First-principles data

Crystal  Symmetry  System  Theory  Remark  Result  observed
Ga<sub>2</sub>AlN<sub>3</sub>  Pm, monoclinic  neutral N vacancy defect (Vac<sub>N</sub>) (site 4 of 6), 48-atom cell  HISS  -  calculated largest energy gap near the Fermi level 2.546 eV; calculated HOMO-LUMO energy gap ΔE<sub>HL</sub> 0.962 eV; total spin magnetic moment of the cell 1 μ_B; highest spin moment of any atom 0.105 μ_B  Ga2AlN3 (alloy, P63mc): band gap = 4.09 eV (film, photoluminescence peak)
Sc3Pt2Au  P4/mmm  neutral Pt-on-Au antisite, 24-atom cell, from the pure elements  TM  doubtful: it includes the strain energy of another functional's geometry  energy of formation -0.65 eV  -
chalcopyrite cadmium silicon arsenide  -  Mo dopant on a Cd site (Mo<sub>Cd</sub>), 25% Mo  DFT-r2SCAN  -  cell length a 5.812 Å; lattice constant c 11.15 Å; ⟨d⟩ from the doped site to its 4 NNs 2.460 Å; per-atom volume change ΔV/V<sub>0</sub> -1.747 %  -
KZnSb  P-6m2  (11-20) surface, 11.2 Å film  HSEsol  -  calculated min. direct gap 1.180 eV  -
ordered CoAl<sub>0.5</sub>Ga<sub>1.5</sub>  Pn-3m, cubic  -  DFT-r2SCAN  -  formation energy -0.13 eV per atom  -
NaTl<sub>3</sub>Cu<sub>4</sub>Te<sub>2</sub>O<sub>12</sub>  C2/m, monoclinic  Sb dopant on a Cu site (Sb<sub>Cu</sub>), 1 in 8  DFT-HSE06  not the ground state  calculated largest energy gap near the Fermi level 1.700 eV; calculated HOMO-LUMO energy gap ΔE<sub>HL</sub> 0.026 eV; total spin magnetic moment of the cell 6 μ_B; highest spin moment of any atom 0.722 μ_B  -
Ni2B  Pnma  -  DFT (LDA)  -  DOS near E<sub>F</sub> (about ±0.4 eV) 0.596 states/eV per atom  -
Rb2TlAs  Amm2  -  DFT-PBEsol  -  Voigt–Reuss–Hill shear modulus 6.90 GPa; VRH Young's modulus 18.02 GPa; Voigt-Reuss-Hill Poisson ratio ν<sub>VRH</sub> 0.305; longitudinal sound velocity v<sub>l</sub> (polycrystalline) 2.262 km/s; S-wave velocity of the polycrystalline material 1.197 km/s; Debye temperature derived from elastic moduli 117.7 K  -
VMo<sub>3</sub>  Immm, orthorhombic  -  PET-MAD-S 1.6 (machine-learned potential)  -  Voigt–Reuss–Hill shear modulus 92.26 GPa; VRH Young's modulus 237.5 GPa; Voigt-Reuss-Hill Poisson ratio ν<sub>VRH</sub> 0.287; longitudinal sound velocity v<sub>l</sub> (polycrystalline) 5.755 km/s; S-wave velocity of the polycrystalline material 3.144 km/s; Debye temperature derived from elastic moduli 422.6 K  -
MgSc2Pd4Sn  R-3m  (11-20) surface, 9.1 Å film  WC  -  work function Φ 3.64 eV  -
(100) YZrGe surface  P4/nmm, tetragonal  4.1 Å film  vdW-DF-cx  doubtful: it includes the strain energy of another functional's geometry  surface energy γ 1.73 J/m2  -
CoPt<sub>9</sub>Cu<sub>2</sub>  P4/mmm, tetragonal  neutral Pt vacancy defect (Vac<sub>Pt</sub>) (site 4 of 4), 48-atom cell, from the pure elements  SevenNet-l3i5 (machine-learned potential)  -  energy of formation 1.16 eV  -
FeRh<sub>3</sub>Al<sub>2</sub>  P4/mmm, tetragonal  -  BEEF-vdW  -  DOS near E<sub>F</sub> (about ±0.4 eV) 0.531 states/eV per atom; spin polarization ratio near the Fermi energy -57.02 %; highest spin moment of any atom 3.106 μ_B  -
BaPt4B4  I4/m  Al substituting for B, 1 in 12  HLE17  -  DOS near E<sub>F</sub> (about ±0.4 eV) 0.282 states/eV per atom  -
(010) MgBe<sub>2</sub>Te<sub>3</sub> surface  Cc, monoclinic  18.9 Å film  r²SCAN+D3(BJ)  -  ionization energy 5.51 eV  -
ScIn2AlN4  Pm  -  DFT (LDA)  -  volume 13.5 Å3/atom  -
V<sub>2</sub>Mo  Fd-3m, cubic  -  DFT-r2SCAN  -  DOS near E<sub>F</sub> (about ±0.4 eV) 0.730 states/eV per atom  -
Pb<sub>2</sub>CdTe<sub>3</sub>  P-3m1, trigonal  neutral Te vacancy defect (Vac<sub>Te</sub>) (next to 3 Cd and 3 Pb), 24-atom cell  DFT-PBEsol  doubtful  total spin magnetic moment of the cell 0.190 μ_B; highest spin moment of any atom 0.010 μ_B  -
BaAgF<sub>5</sub>  P-1, triclinic  neutral F vacancy defect (Vac<sub>F</sub>) (site 2 of 5), 28-atom cell, from the pure elements  DFT-r2SCAN  -  energy of formation 2.12 eV  -
zeta-niobium pentoxide  -  vanadium dopant on a Nb site, 1 in 8  DFT-HSE06  -  ΔE<sub>sub</sub> 1.81 eV  -
AuCu<sub>2</sub>Ag<sub>4</sub>In<sub>2</sub>  Cm, monoclinic  -  PET-OMat-S (machine-learned potential)  -  formation energy -0.02 eV per atom  -
Y<sub>2</sub>CuAl<sub>3</sub>  Cm, monoclinic  -  DFT-PBEsol  -  Debye temperature derived from elastic moduli 421.0 K  -
Sn3S2Se4  P-3m1  P substituting for S, 12.5% P  rev-vdW-DF2  doubtful: the moment doesn't fit the electron count, so bands are partly filled on this k-mesh  total spin magnetic moment of the cell 0.779 μ_B; highest spin moment of any atom 0.132 μ_B  -
(101) Lu<sub>2</sub>MoO<sub>6</sub> surface  I-42m, tetragonal  3.9 Å film  HISS  -  electron affinity (EA) 2.56 eV  -